Calculated properties

GGA-PBE gives tin selenide [F-43m, #216] a volume of 39 A^3/atom. In the lab, SnSe (Fm-3m) shows a volume of 27.27 Å³/atom (diffraction). PET-OMat-S (machine-learned potential) gives Mg2LaGe2 [P-3m1, #164] a volume of 25 A^3/atom. r²SCAN predicts that RuIrNiSi6 [I4mm] (at 4.5 GPa) has a volume of 14 A^3/atom. CHGNet 0.3.0 (machine-learned potential) gives Ga8P3As5 [P2] (-2.25% uniaxial strain along [100]) a volume of 22 A^3/atom.